At the DFT-r2SCAN level, HfCoGe in P4/nmm, tetragonal shows an enthalpy of formation of -0.59 eV atom⁻¹.
According to DFT-HSE06, FrPtCl₅F in Cm, monoclinic has a calculated bandgap energy of 0.00 eV.
According to r2SCAN+D3(BJ), CuZnVO₄ in Cmcm, orthorhombic (remark: doubtful) has a mh* (harmonic average over directions) of 3.488 m_e.
According to DFT-r2SCAN, MnCoPtAu in Pmmm, orthorhombic (remark: not the ground state) has an enthalpy of formation of -0.25 eV atom⁻¹.
At the DFT-HSE06 level, KIO3 in Pmn21 (remark: without LO-TO splitting) shows a highest phonon wavenumber at q = 0 (without LO–TO splitting) of 834 cm-1.
According to PET-OMat-S (machine-learned potential), Sr₂Ag₃In in Cm, monoclinic has a shear modulus (VRH average) of 9.61 GPa, an isotropic Young's modulus in the Voigt–Reuss–Hill (VRH) scheme of 26.55 GPa, a ν_VRH of 0.382, a polycrystalline longitudinal elastic wave velocity vl of 2.844 km s⁻¹, a S-wave velocity of the polycrystalline material of 1.244 km s⁻¹ and a Debye temperature from elastic constants of 138.8 K.
According to vdW-DF2, CoAu5 in Cmmm (remark: not the ground state) has a total magnetic moment per atom of 0.31 μB/atom.
According to PBEsol+SOC, Ru₂Co₂Ni in P2/m, monoclinic (-3% isotropic strain within the (001) plane) has an average DOS within approximately ±0.2 eV of the Fermi level of 1.257 states/eV per atom, a max. atomic spin moment ms of 1.712 μB and a largest magnitude of the atomic orbital moment μL of 0.077 μB.
At the MACE-MPA-0 (machine-learned potential) level, YLuH4 in P4/mmm (1 + 1 superlattice) shows an enthalpy of formation of -0.76 eV atom⁻¹.
At the DFT-PBEsol level, Cu₂In₂Sb in P-3m1, trigonal shows a lowest zone-centre optic mode frequency (negative when imaginary) of 76.98 cm-1.
At the evGW0@PBEsol level, ordered In₀.₅Ga₀.₅N in Cm, monoclinic shows a calculated smallest valence-to-conduction band gap at the same k-point of 1.290 eV. Experiment gives In0.5Ga0.5N (alloy, wurtzite, P63mc) a band gap of 1.75 eV (film, 295 K, optical absorption).
According to PET-OMat-S (machine-learned potential), YZrIr₂Al in I-4m2, tetragonal (-2.4% [001] uniaxial strain) has a strain energy per atom of 4.080 meV atom⁻¹ and a uniaxial stress σ (positive in tension) of -2.680 GPa.
At the DFT-HSE06 level, ScCuSi in P6₃/mmc, hexagonal (+0.8% isotropic strain within the (0001) plane) shows a calculated bandgap energy of 0.00 eV.
At the PET-OMat-S (machine-learned potential) level, MgRuPdIn in F-43m, cubic (remark: without LO-TO splitting) shows a highest phonon wavenumber at q = 0 (without LO–TO splitting) of 265 cm-1.
According to HSE12s, FrLiHgS₂ in I-4m2, tetragonal has a calculated smallest valence-to-conduction band gap at the same k-point of 2.086 eV.
According to DFT-PBEsol, Ba2SrLa4O9 in R3 has a mh* (harmonic average over directions) of 2.791 m_e, a shear modulus (VRH average) of 31.10 GPa, an isotropic Young's modulus in the Voigt–Reuss–Hill (VRH) scheme of 84.25 GPa, an elastic constant C11 of 149.6 GPa, an elastic constant C12 of 83.57 GPa and an elastic constant C13 of 60.77 GPa.
At the DFT-PBEsol level, GdY₃Ir₆Ga₂ in R3m, rhombohedral shows a calculated bandgap energy of 0.00 eV.
According to MACE-MPA-0 (machine-learned potential), ordered Ge₀.₁₂₅Si₀.₈₇₅ in P-43m, cubic has a volume of 20.8 Å3/atom.
According to r2SCAN+rVV10, Ti6SeO5 in P-62m (-1% biaxial strain in the (10-10) plane) has a strain energy per atom of 3.069 meV atom⁻¹ and an average in-plane normal stress (+ tensile, − compressive) of -4.698 GPa.
According to TASK, CaTl2Br4 in C2/m has an electron effective mass m* of 0.72 m_e.
At the GW (G0W0@HSE06) level, rhombohedral BaTiO3 in R3m (+1.5% uniaxial strain along [11-20]) shows a calculated bandgap energy of 4.14 eV. As measured, unstrained BaTiO3 (tetragonal, P4mm) has a band gap of 3.3 eV.
At the PET-OMat-S (machine-learned potential) level, LiIrS₂ in P3m1, trigonal shows an elastic constant C11 of 144.6 GPa, an elastic constant C12 of 79.77 GPa, an elastic constant C13 of 44.00 GPa, an elastic constant C33 of 72.42 GPa and an elastic constant C44 of -57.28 GPa.
At the DFT-r2SCAN level, MnAlSn in Pnma, orthorhombic (-1.6% isotropic strain within the (001) plane) (remark: without LO-TO splitting) shows a highest phonon wavenumber at q = 0 (without LO–TO splitting) of 379 cm-1.
At the HSE12s level, Heusler TiNi2Ga in Fm-3m shows an average DOS within approximately ±0.2 eV of the Fermi level of 0.598 states/eV per atom and an average electron speed at the Fermi level of 3.740 10⁵ m/s.
According to DFT-PBEsol, InAl2P2Bi in Cm has a volume of 25.3 Å3/atom.
According to DFT-HSE06, Mo2GaC MAX phase in P63/mmc (+1% uniaxial strain along [1-100]) has a calculated bandgap energy of 0.00 eV. Measurements on unstrained Mo2GaC (P63/mmc) find a band gap of 0 eV (a metal, no gap).
According to SevenNet-l3i5 (machine-learned potential), YRhPO in P4/nmm, tetragonal (remark: without LO-TO splitting) has a highest phonon wavenumber at q = 0 (without LO–TO splitting) of 525 cm-1.
According to DFT-PBEsol, ordered Cd₀.₇₅Zn₀.₂₅Te₀.₇₅S₀.₂₅ in Pmm2, orthorhombic has a volume of 29.8 Å3/atom.
According to DFT-HSE06, Ga2AlN3 in I-4m2 has a calculated bandgap energy of 3.76 eV. When Ga2AlN3 (alloy, P63mc) is measured, the band gap is 4.09 eV (film, photoluminescence peak).
At the HISS level, Fe4Pd5 in I4/mmm (remark: doubtful: it relaxed to a cell whose proportions differ from the given one's by over 8%) shows an average DOS within approximately ±0.2 eV of the Fermi level of 0.288 states/eV per atom, a spin polarisation of the electronic states near the Fermi level of -26.83 % and a max. atomic spin moment ms of 3.573 μB.
According to BLYP, SrAgPdGe₂ in I-4m2, tetragonal has an average DOS within approximately ±0.2 eV of the Fermi level of 0.502 states/eV per atom.
At the optB88-vdW level, Zr₃Cu₄Ge₂ in P-62m, hexagonal shows an enthalpy of formation of -0.48 eV atom⁻¹.